First-principles data

[PBEsol] SbInF6 [R-3] (remark: doubtful: it relaxed to a cell whose proportions differ from the given one's by over 8%; without LO-TO splitting): ω_max(Γ) = 532 cm⁻¹
[PET-MAD-S 1.6 (machine-learned potential)] La2AsTe [Cmme] (remark: without LO-TO splitting): ω_max(Γ) = 166 cm⁻¹
[HSE06+D3(BJ)] Mg4S2I3Br [Cm] (remark: without LO-TO splitting): ω_max(Γ) = 347 cm⁻¹
[PBEsol] SrHg4Ge3 [P4/mmm] (remark: without LO-TO splitting): ω_max(Γ) = 223 cm⁻¹
[r²SCAN] 36H-carborundum (remark: without LO-TO splitting): ω_max(Γ) = 972 cm⁻¹ [experiment: SiC (3C (zinc blende), F-43m): highest zone-centre phonon = 797.5 cm⁻¹ (292 K, FTIR reflectance)]
[PBEsol] ordered CdS0.75Te0.25 [Pm] (remark: without LO-TO splitting): ω_max(Γ) = 283 cm⁻¹
[rVV10] C7H10O5 [P21], at 1 gigapascals (remark: without LO-TO splitting): ω_max(Γ) = 3155 cm⁻¹
[r²SCAN] Na4UO5 [I4/m], +2.25% uniaxial deformation along [001] (remark: without LO-TO splitting): ω_max(Γ) = 680 cm⁻¹
[PET-OMat-S (machine-learned potential)] Al7P2As3N2 [R3m] (remark: without LO-TO splitting): ω_max(Γ) = 697 cm⁻¹
[rVV10] CO2 [P42/mnm], at 1 GPa (remark: without LO-TO splitting): ω_max(Γ) = 2276 cm⁻¹ [experiment: CO2 (alpha-CO2 (cubic), Pa-3): highest zone-centre phonon = 2344 cm⁻¹ (film, 65 K, infrared transmission spectroscopy)]
[MACE-MPA-0 (machine-learned potential)] Nb15Sn [Pm-3m] (remark: without LO-TO splitting): ω_max(Γ) = 212 cm⁻¹
[LDA] CaIn3 [Pm-3m] (remark: without LO-TO splitting): ω_max(Γ) = 193 cm⁻¹